compound, symmetry, case, theory, result, experiment
tetradymite-type Bi₂Te₂Se, R-3m, -, PBE0, calculated minimum direct band gap 1.176 eV, band gap 0.3 eV
Sn₂CsBr₅, I4/mcm, "+3% uniaxial strain along [110], other dimensions held", HSE06, calculated minimum direct band gap 3.351 eV, "unstrained Sn2CsBr5 (I4/mcm): optical gap 3.3 eV (powder, diffuse reflectance)"
BaPb2Te3, P-3m1, +1% biaxial strain in the (0001) plane, DD-r2SCANH, calculated minimum direct band gap 1.815 eV; median photon energy of the optical transitions 3.446 eV, -
CsVN2, Fd-3m, -, HSE06, calculated minimum direct band gap 1.279 eV, -
γ-GaSe, R3m, at 1.5 GPa, LDA, calculated minimum direct band gap 0.698 eV, GaSe (R3m) at ambient pressure: band gap 2.0 eV
BiCu₂LaO₂Se₂, Cmm2, -, PBEsol+D3(BJ), calculated minimum direct band gap 0.851 eV, -
BeCd₃S₂Te₂, Pm, -0.75% biaxial strain in the (001) plane, HSE06, calculated minimum direct band gap 1.257 eV; hole effective mass (harmonic mean over directions) 0.315 m₀; E_strain 1.079 meV atom⁻¹; mean in-plane stress σ_∥ (positive = tensile) -0.723 GPa, -
C₆H₁₂N₂S₄Sn, C2/c, -, HISS+SOC, calculated minimum direct band gap 4.224 eV; hole effective mass (harmonic mean over directions) 1.984 m₀, -
CuLuO₂, R-3m, -, PBEsol, calculated minimum direct band gap 2.666 eV, -
In₂PbO₄, Fd-3m, -, r2SCAN, calculated minimum direct band gap 2.630 eV, -
Al₇Sb₅As₂, R3m, at 4.5 GPa, r2SCAN, calculated minimum direct band gap 0.971 eV, -
digallium pentatelluride (Ga₂Te₅), I4/m, +3.38% shear strain between [001] and [100], HSE06, calculated minimum direct band gap 1.688 eV; E_strain 1.628 meV atom⁻¹; shearing stress 0.475 GPa, "Ga2Te5 (I4/m): smallest direct gap 1.36 eV (film, optical absorption corrected for scattering)"
BaCaZr2O6, Amm2, on the lattice of BaCaTi2O6, mBJ, calculated minimum direct band gap 4.792 eV, -
Hg₃Cd₃SSe₅, Cm, -, B3LYP, calculated minimum direct band gap 0.781 eV, -
Se, Pnnm, -, HSE06+D3(BJ), calculated minimum direct band gap 2.236 eV, Se (P3221): smallest direct gap 1.95 eV (at an unstated temperature)
SnPt₄Zr₄GeSi₂, Pm, +2.4% uniaxial strain along [001], PBE0-1/3, calculated minimum direct band gap 2.501 eV, -
rhombohedral Lu6MoO12, R-3, "-3% uniaxial strain along [0001], other dimensions held", rMS-RPBEl, calculated minimum direct band gap 2.081 eV, -
CdMgCa₄P₂As₂, Cm, "+1% biaxial strain in the (001) plane, other dimensions held", HSE06, calculated minimum direct band gap 2.025 eV; E_strain 1.833 meV atom⁻¹; mean in-plane stress σ_∥ (positive = tensile) 1.290 GPa, -
C8H7ClO2Ru, P-1, +3% biaxial strain in the (001) plane, LDA, calculated minimum direct band gap 2.583 eV, -
PbSiO₄, F-43m, on the lattice of SnSiO4, LDA, calculated minimum direct band gap 2.027 eV, -
TiCu₂Se₂Te, Imm2, -, HSE06, calculated minimum direct band gap 1.315 eV, -
Cu₄KRbCl₄I₂, Pm, +1.5% biaxial strain in the (100) plane, HSE06, calculated minimum direct band gap 3.438 eV; E_strain 0.137 meV atom⁻¹; mean in-plane stress σ_∥ (positive = tensile) 0.143 GPa, -
Hf₂CaSrO₆, P4/mmm, -, rev-vdW-DF2, calculated minimum direct band gap 4.043 eV, -
AlB₂N₂P, P3m1, at 2 GPa, HSE06, calculated minimum direct band gap 1.905 eV, -